First-principles data

Crystal	Space group	Case	experiment	Method	Remark	Result
27R-SiC	-	-1.5% uniaxial strain along [1-100]	unstrained SiC (3-layer polytype, F-43m): highest zone-centre phonon = 795 cm⁻¹ (Raman)	DFT-PBEsol	without LO-TO splitting	highest-frequency Γ mode without LO–TO splitting 946 cm-1
LaNiGa3	I-4m2	-	-	rMS-RPBEl	-	D(E) averaged from about 0.2 eV below to about 0.2 eV above E_F 0.493 states/eV per atom
RhGeO4	Cmmm	+2% uniaxial strain along [010]	-	DFT (LDA)	without LO-TO splitting	highest-frequency Γ mode without LO–TO splitting 779 cm-1
L10 TiAl	-	-	-	AM05	-	lowest optical-branch frequency at the BZ center (negative for an imaginary mode) 275.9 cm-1
β-W	-	-2.4% biaxial strain in the (110) plane	-	GFN1-xTB (tight binding)	-	lowest optical-branch frequency at the BZ center (negative for an imaginary mode) -27.32 cm-1
Pb4ZnCuO6	C2/m	-	-	optB86b-vdW	-	D(E) averaged from about 0.4 eV below to about 0.4 eV above E_F 0.158 states/eV per atom; DOS spin polarization near E_F -0.74 %; maximum local spin moment 0.437 μ_B
YInGaAlP4	Pm	-	-	DFT-PBEsol	-	heat of formation -0.48 eV per atom
CsCdTlCl6	P312	-1.5% biaxial strain in the (0001) plane	-	DFT (r2SCAN)	without LO-TO splitting	highest-frequency Γ mode without LO–TO splitting 249 cm-1
Ag2CuIn	P4/mmm	-	-	LDA (VWN)	-	D(E) averaged from about 0.2 eV below to about 0.2 eV above E_F 0.294 states/eV per atom; mean magnitude of the group velocity on the Fermi surface 11.38 10⁵ m/s
Cs2K2TiTe4	C222	-	-	DFT (r2SCAN)	doubtful	m_h* (harmonic average over directions) 2.102 mₑ
BaLuF5	P4/mmm	-	-	B1WC	-	computed electronic band gap 8.37 eV
Ca2ZnO3	Immm	on the lattice of Sr2ZnO3	-	SevenNet-l3i5 (machine-learned potential)	without LO-TO splitting	highest-frequency Γ mode without LO–TO splitting 503 cm-1
hcp Au	P6_3/mmc	-	volume = 17.77 Å³/atom (diffraction)	mBEEF	-	atomic volume 17.0 Å³ per atom
Y2Ir2Cu	Immm	-	-	DFT (r2SCAN)	-	lowest optical-branch frequency at the BZ center (negative for an imaginary mode) 89.46 cm-1
Ba2SrLa3N3O3	Cm	-	-	DFT-PBEsol	doubtful: it relaxed to a cell whose proportions differ from the given one's by over 8%	heat of formation -1.98 eV per atom
Y2LuAlS6	R3	-	-	DFT (r2SCAN)	-	CBM effective mass 1.03 mₑ
Ba2Ac2O4IBr	Amm2	-	-	DFT-PBEsol	-	bulk modulus 35 GPa
Ti3HfIn2	P4/mmm	-	-	PET-MAD-S 1.6 (machine-learned potential)	-	elastic tensor component C44 66.12 GPa; Poisson's ratio (Hill) 0.276; speed of sound (longitudinal, polycrystalline) 4.515 km/s; v_t (polycrystal) 2.510 km/s; Debye temperature from elastic constants 309.2 K
Re3FeB4	Pm	-	-	DFT-PBEsol	-	Poisson's ratio (Hill) 0.314; speed of sound (longitudinal, polycrystalline) 6.198 km/s; v_t (polycrystal) 3.228 km/s; Debye temperature from elastic constants 509.6 K
CdHg3H4Br4	P1	-	-	PET-OMat-S (machine-learned potential)	doubtful: the cell and its end members may not have kept one structure	enthalpy of mixing ΔH_mix from the P1 end members HgHBr and CdHBr -21.71 meV per atom
InAl4P5	I-4	-	-	HLE17	doubtful	CBM effective mass 0.40 mₑ
AuCuF6	R-3	+3% shear strain between [0001] and [11-20]	-	DFT (r2SCAN)	-	mean distance to the closest neighbouring atom 1.949 Å; minimum distance from Cu to its nearest neighbors 1.935 Å; longest center-to-vertex distance in the Cu coordination polyhedron 1.952 Å
tetragonal SiS2	I-42d	+1% uniaxial strain along [100], other dimensions held	-	DFT (r2SCAN)	-	lowest optical-branch frequency at the BZ center (negative for an imaginary mode) 122.4 cm-1
BTe	Fmm2	-	-	PBEsol+D3(BJ)	-	atomic volume 19.9 Å³ per atom
CeCoGe3	I4mm	-	a = 4.32 Å (BaNiSn3 type)	DFT (r2SCAN)	-	a-axis length 4.287 Å; c-axis lattice parameter 9.692 Å; crystal density 7.773 g/cm^3; mean distance to the closest neighbouring atom 2.451 Å; minimum distance from Ce to its nearest neighbors 3.088 Å; longest center-to-vertex distance in the Ce coordination polyhedron 3.466 Å
Cd3In3P3SeS2	Cm	-	-	hybrid DFT (HSE06)	-	heat of formation -0.54 eV per atom
SrBO3	P1	-	-	DFT-PBEsol	-	static relative permittivity 7.4
TaIr7	Fm-3m	-	-	hybrid DFT (HSE06)	-	bulk modulus 376 GPa
KSr2AsO	P4/mmm	-	-	WC	-	heat of formation -1.64 eV per atom
SrAuAs	Cmcm	-	-	DFT-PBEsol	-	atomic volume 24.0 Å³ per atom
LaTaO4	Cmc21	-3% biaxial strain in the (100) plane	-	DD-RSH-CAM	-	computed electronic band gap 5.89 eV
chalcopyrite CuAlTe2	-	-1.5% biaxial strain in the (100) plane	-	r2SCAN+D3(BJ)-ATM	-	atomic volume 26.7 Å³ per atom